First-principles data

Calculations on the H interstitial in stibnite Sb2S3 with r²SCAN+rVV10 with HSE06 band edges yield a trap level E_t − E_v (+1/−1) of 1.27 eV and a trap depth E_c − E_t (+1/−1) of 0.55 eV.
With r²SCAN with HSE06 band edges, we obtain for the Si vacancy in Zn2SnSiP4 (I-4) (remark: further charges may be stable) a number of unpaired electrons in the +2 charge state of 0.00, a number of unpaired electrons in the +1 charge state of 1, a number of unpaired electrons in the 0 charge state of 0.00 and a number of unpaired electrons in the -2 charge state of 0.00.
With DFT-HSE06, we obtain for the (10-10) surface plane of 8H-ZnS (P6_3mc) (outermost layer Zn2S2, subsurface Zn3S3, from the bulk band edges) a CBM depth below vacuum of 3.61 eV. When ZnS (cubic, F-43m) is measured, the electron affinity is 3.9 eV (298 K).
Calculations on Co(H2PO2)Cl·H2O (Pbca) with DFT-HSE06 yield a calculated single-layer band gap of 4.84 eV.
Calculations on Te on As's site next to Te on As's site in zinc-blende AlAs (F-43m) with DFT-HSE06 yield an E_bind ((Te_As-Te_As)^+2 from Te_As^+1 + Te_As^+1, positive if bound) of -0.36 eV.
With r²SCAN+U, we obtain for VSiO(PO4)2 (P4/ncc) a mean atomic volume of 12.0 A^3/atom. In experiments on it, the volume is 12.02 Å³/atom (diffraction).
Calculations on the neutral N vacancy in C16H12Ag2N8 (P-1) (site 2i at 0.29 0.54 0.6, N-rich) with r²SCAN+rVV10 yield a formation enthalpy of 1.59 eV.
Calculations on the (100) surface of β-Ga2O3 (C2/m) (ending in O over GaO, from the bulk band edges) with DFT-r2SCAN yield an E_vac − E_VBM of 7.29 eV.